## cubic Ta₂O₃F₃ [I2₁3, no. 199]
PBEsol results
rigidity modulus: 65 GPa
modulus of elasticity: 168 GPa

## rhombohedral LaSiO [R-3m, no. 166]
r²SCAN results
bulk modulus B0: 98 GPa

## cubic Nb₆IrAl [Pm-3, no. 200], (2 0 1) facet
r²SCAN results
surface energy σ: 2.53 J m-2

## tetragonal NdAg₂Ge₂ [I4/mmm, no. 139]
r²SCAN results
remark: 4f levels left out
calculated energy band gap: 0.00 eV

## β-silver iodide
r²SCAN results
average volume per atom: 35.6 Å³ per atom
measured: volume = 34.03 Å³/atom (diffraction)

## BaCu2O4 [Fmmm]
r2SCAN+U results
rigidity modulus: 24 GPa
modulus of elasticity: 65 GPa

## I-copper tungsten selenide
r2SCAN+rVV10 results
ΔHf: -0.36 eV per atom

## cubic TiNiSi [F-43m, no. 216]
r²SCAN results
ΔHf: -0.82 eV per atom

## CaVO3 [P21/c]
r2SCAN+U results
wavenumber of the lowest optical phonon at the Γ point: 119 cm-1

## Ti3Tl [Pm-3n]
r²SCAN results
bulk modulus B0: 112 GPa

## monoclinic CaGaTiN₃ [Cc, no. 9], (1 1 0) facet
r²SCAN results
remark: may be polar
surface energy σ: 1.50 J m-2

## tetragonal MgBe₄S₅ [I-4, no. 82]
r2SCAN+rVV10 results
rigidity modulus: 52 GPa
modulus of elasticity: 130 GPa